{"formula": "KSb (potassium antimonide)", "sg": "P2_1/c, #14", "xc": "r2SCAN+rVV10", "volume per atom [Å³ per atom]": 37, "experiment": "volume = 37.95 Å³/atom (diffraction)"}
{"formula": "NaBa2SrCdAsS3", "sg": "R3m", "xc": "DFT (r2SCAN)", "E_form [eV/atom]": -1.8}
{"formula": "Li8TaO6", "sg": "P-1", "case": "(-111) surface", "xc": "DFT (r2SCAN)", "E_surf [J m-2]": 0.0}
{"formula": "Ca-Pd-Sn compound Ca2Pd2Sn", "sg": "P4/mbm, #127", "case": "no spin", "xc": "DFT (r2SCAN)", "volume per atom [Å³ per atom]": 22}
{"formula": "HgBe7Te8 (mercury beryllium telluride)", "sg": "P1, #1", "case": "H_i center", "xc": "the study of a defect (r2SCAN, against HSE06's band edges)", "defect formation energy for a midgap Fermi level, minimized over the allowed atomic chemical potentials [eV]": 1.54}
{"formula": "Ir3PdSi2 (iridium palladium silicide)", "sg": "P-4m2, #115", "case": "(113) slab", "xc": "DFT (r2SCAN)", "E_surf [J m-2]": 2.1}
{"formula": "Rb4Sc3O6 (rubidium scandium oxide)", "sg": "P-62m, #189", "xc": "r2SCAN+rVV10", "incompressibility [GPa]": 25}
{"formula": "Ba5Mo4O16(AsO4)", "sg": "P-1, #2", "xc": "r2SCAN+U", "density ρ [g/cm³]": 4.87, "energy above the lowest-energy combination of other phases [meV/atom]": 41}
{"formula": "La7BiO12 (lanthanum bismuth oxide)", "sg": "P3m1, #156", "xc": "hybrid DFT (HSE06)", "calculated E_gap [eV]": 4.3}
{"formula": "SrLaSc2O5F", "sg": "Cmc21", "xc": "DFT (r2SCAN)", "net spin moment [μB per atom]": 0.0}
{"formula": "Ce2Y2FeCo3Si4", "sg": "Cmm2, #35", "xc": "DFT (r2SCAN)", "remark": "the magnetic order is undecided", "maximum local magnetic moment [μB]": 1.41, "saturation magnetization [T]": 0.00, "unsigned degree of spin polarisation at EF [%]": 0.00}
{"formula": "Nd2Zr2O7", "sg": "Fd-3m", "xc": "hybrid DFT (HSE06)", "remark": "4f levels left out", "calculated minimum direct energy gap [eV]": 5.16}